Simulation summary

- GaBN<sub>2</sub> (#115), +1% uniaxial strain along [110]: vdW-DF2 (remark: doubtful: the result may have an error that comes from the set-up or the analysis) CBM effective mass 0.49 m_e
- NaAg<sub>3</sub>HfTe<sub>4</sub> (#215): DFT-PBEsol lattice parameter a 6.541 Å, mass density 6.143 g/cm3, mean NN distance 2.766 Å
- Cd3Mg2S4Se (Imm2): DFT-r2SCAN CBM effective mass 0.31 m_e
- cubic PbHfO3 (Pm-3m): r2SCAN50 theoretical minimum vertical band gap 6.222 eV [lab value: PbHfO3 (perovskite, Pbam): band gap = 3.4 eV (optical measurement)]